According to r²SCAN, L12 MnPt3 in Pm-3m has an elastic tensor component C12 of 183.2 GPa, an elastic tensor component C44 of 120.4 GPa, a largest atomic spin magnetic moment of 4.043 μB, a ν_VRH of 0.316, a longitudinal acoustic velocity (polycrystalline average) of 4.480 km/s and a transverse sound velocity vt of the polycrystalline aggregate of 2.323 km/s. In the lab, MnPt3 (Pm-3m) shows an ordered moment of 3.6 μB (for Mn, 77 K, neutron diffraction with magnetization).
According to GGA-PBEsol, full-Heusler GaCo2Zr has an elastic tensor component C12 of 143.9 GPa, an elastic tensor component C44 of 91.26 GPa, a largest atomic spin magnetic moment of 0.560 μB, a ν_VRH of 0.316, a longitudinal acoustic velocity (polycrystalline average) of 5.748 km/s and a transverse sound velocity vt of the polycrystalline aggregate of 2.981 km/s.
At the DFT-LDA level, inverse Heusler CoFe2Ge shows an elastic tensor component C12 of 224.2 GPa, an elastic tensor component C44 of 143.7 GPa, a largest atomic spin magnetic moment of 2.488 μB, a spin-orbit-induced magnetic anisotropy energy (positive for an easy axis) of 0.000 meV/atom, an E_MCA/V (easy axis positive) of 0.000 MJ/m³ and an orbital moment of the most magnetic element of 0.047 μB.
At the DFT-LDA level, rhombohedral CrSrF6 in R-3m shows an elastic tensor component C12 of 77.07 GPa, an elastic tensor component C13 of 52.21 GPa, an elastic tensor component C33 of 189.4 GPa, an elastic tensor component C44 of 29.72 GPa, a ν_VRH of 0.322 and a longitudinal acoustic velocity (polycrystalline average) of 5.688 km/s.
According to GGA-PBEsol, tetragonal Co2AlTi in P4/mmm has an elastic tensor component C12 of 102.4 GPa, an elastic tensor component C13 of 148.3 GPa, an elastic tensor component C33 of 271.4 GPa, an elastic tensor component C44 of 113.0 GPa, a largest atomic spin magnetic moment of 0.372 μB and a ν_VRH of 0.291. Experiment gives Co2AlTi (Fm-3m) an ordered moment of 0.35 μB (for Co).
At the GGA-PBEsol level, cubic Fe3Nb in Pm-3m shows an elastic tensor component C12 of 203.2 GPa, an elastic tensor component C44 of 137.1 GPa, a largest atomic spin magnetic moment of 1.035 μB, a ν_VRH of 0.332, a longitudinal acoustic velocity (polycrystalline average) of 6.221 km/s and a transverse sound velocity vt of the polycrystalline aggregate of 3.121 km/s.
At the GGA-PBEsol level, cubic CoOsZrHf in F-43m shows an elastic tensor component C12 of 139.5 GPa, an elastic tensor component C44 of 78.02 GPa, a largest atomic spin magnetic moment of 1.032 μB, a ν_VRH of 0.320, a longitudinal acoustic velocity (polycrystalline average) of 4.756 km/s and a transverse sound velocity vt of the polycrystalline aggregate of 2.446 km/s.
According to GGA-PBEsol, tetragonal FeMn2Nb in P4/mmm has an elastic tensor component C12 of 182.9 GPa, an elastic tensor component C13 of 170.2 GPa, an elastic tensor component C33 of 370.3 GPa, an elastic tensor component C44 of 74.19 GPa, a largest atomic spin magnetic moment of 2.057 μB and a spin-orbit-induced magnetic anisotropy energy (positive for an easy axis) of -0.106 meV/atom.